Simulation summary

Q: What does MVS give for Al4GaN4As [I-4m2] (+1.5% uniaxial strain along [001]) (remark: doubtful)?
A: The optical reflectivity at a wavelength of 589 nm is 5.778 %, the refractive index at a wavelength of 589 nm is 1.583 and the extinction coefficient κ (λ = 589 nm) is 0.219.

Task: estimate the r²SCAN result for CsHgLiTe2 [#119].
Answer: B_0 20 GPa

Task: estimate the DD-PBE0 result for YLuC3N6 [Cm].
Answer: calculated smallest valence-to-conduction band gap at the same k-point 4.302 eV and 50th-percentile optical transition energy 8.854 eV

Q: What does GGA-PBEsol give for K2NaYCl6 [R-3] (-3% biaxial strain in the (0001) plane)?
A: The calculated electronic band gap is 5.35 eV.

Task: estimate the r²SCAN result for Ta2Cr3Ni [R-3m].
Answer: mean atomic volume 13.3 Å³/atom

Q: What does GGA-PBEsol give for CrIr6Ru2 [#12] (+1.6% biaxial strain in the (001) plane)?
A: The mean atomic volume is 13.9 Å³/atom.

As measured, Ga4PAs3 (alloy, F-43m) has a band gap of 1.72 eV (film, photoluminescence).
Q: What does B3PW91 give for Ga4PAs3 [Amm2]?
A: The calculated smallest valence-to-conduction band gap at the same k-point is 1.840 eV.

Task: estimate the LAK result for Ca3SO6 [R-3] (on the lattice of Ca3SeO6).
Answer: hole conductivity effective mass (directional harmonic mean) 2.640 mₑ

Q: What does B3PW91 give for CuHSe [#40]?
A: The calculated smallest valence-to-conduction band gap at the same k-point is 1.874 eV and the 50th-percentile optical transition energy is 5.807 eV.

Task: estimate the MACE-MPA-0 (machine-learned potential) result for Co5Ti3 [#65].
Answer: B_0 179 GPa

Q: What does r2SCAN+D3(BJ) give for Ag2Se3 [R-3m]?
A: The calculated electronic band gap is 0.00 eV.

Q: What does HSE give for InSb [Cmcm] (+1.5% shear strain between [010] and [100])?
A: The DOS near E_F (about ±0.4 eV) is 0.324 states/eV per atom.